formula, space group, system, theory, remark, electron affinity [eV], lab value
Al₄PAs₂Sb(112̄0), R3m, 8.1 Å film, r²SCAN, -, 4.25, -
Ge₂AsP, -, 2D slab, GGA-PBE, -, 3.94, -
lonsdaleite (carbon), -, "(0001) facet, 10.4 Å film, hydrogen-capped", r2SCAN+D3(BJ), -, 0.44, -
Hf2TiS6, C2/m, "sheet, 2 layers", r2SCAN+D3(BJ), -, 5.62, -
Hg₂PBr(112̄0), R3m, 8.6 Å film, GGA-PBE, -, 4.07, -
ScInN2, R-3m, "(11-20) surface, 9.8 Å film", GGA-PBE, -, 3.71, -
rhombohedral perovskite lanthanum aluminate(112̄0), -, 5.4 Å film, GGA-PBE, -, 2.12, -
Al₂SiO₅(001), Cmcm, 13.6 Å film, GGA-PBEsol, -, 3.06, -
Bi₄SSe₅, C2/m, "2D slab, 2 layers", DFT-LDA, -, 5.42, -
GaAlN₂(112̄0), R3m, 6.3 Å film, WC, -, 3.84, -
cesium chloride (CsCl), -, "(001)-oriented film, about 14 Å thick", optB88-vdW, doubtful, 2.30, -
Cs2ZrI6, Fm-3m, "(111) surface, 6.7 Å film", TPSS, -, 3.67, -
NaAgClBr(112̄0), R3m, 6.1 Å film, DFT-LDA, -, 2.83, -
InGaPAs(112̄0), R3m, 4.1 Å film, GGA-PBEsol, -, 3.49, -
MoSTe, -, 2D slab, HSE, doubtful, 4.61, -
CsKBr₂(112̄0), P3̄m1, 7.1 Å film, PBE+D3(BJ), -, 1.56, -
Bi₂Sb₄Te₉, C2/m, "2D slab, 2 layers", PBE+D3(BJ), -, 4.32, -
SnSiO₄(010), Cmmm, 12.9 Å film, GGA-PBEsol, -, 5.77, -
CaMoO4, I41/a, "(001) surface, 13.8 Å film", HSE06@PBE, -, 3.29, -
beta-Sn3N4, P63/m, "(0001) surface, 6.9 Å film", LAK, -, 5.52, -
4H-tin disulfide, -, "2D slab, 1 layer", HSEsol, -, 5.05, "SnS2 (P-3m1): electron affinity = 4.16 eV (single crystal, 300 K, slight surface contamination, possible band bending, XPS and IPES)"
PdAs2, Pa-3, "(001) surface, 6.1 Å film", GGA-PBE, -, 4.80, -
In₂Al₂S₅O(100), C2, 18.1 Å film, GGA-PBEsol, -, 4.81, -
ilmenite NaSbO3, R-3, "(10-11) surface, 18.0 Å film", PBE+D3(BJ), -, 4.67, -
cesium hexachlorogermanate (Cs₂GeCl₆), Fm3̄m, "(111) facet, 22.8 Å film", GGA-PBE, -, 4.28, -
InGaNAs(112̄0), R3m, 7.1 Å film, GGA-PBEsol, -, 4.24, -
In₂TeS(100), Pmn2₁, 6.3 Å film, GGA-PBEsol, -, 4.80, -
Sn₂S₃Se, C2/m, "2D slab, 2 layers", PBE0, -, 4.65, -
Ga2TeSe, P63mc, "sheet, 2 layers", r2SCAN+D3(BJ), doubtful, 3.65, -
InB2N3, -, "neutral N vacancy in a sheet, 24-atom cell", PBE+D3(BJ), -, 3.24, -
rhombohedral germanium selenide(112̄0), -, 21.5 Å film, HSE06@PBE, -, 4.10, GeSe (Pnma): electron affinity = 4.27 eV (ionisation energy less the band gap)
Al5PAs4, I-4, "(100) surface, 17.8 Å film", r²SCAN, -, 4.43, -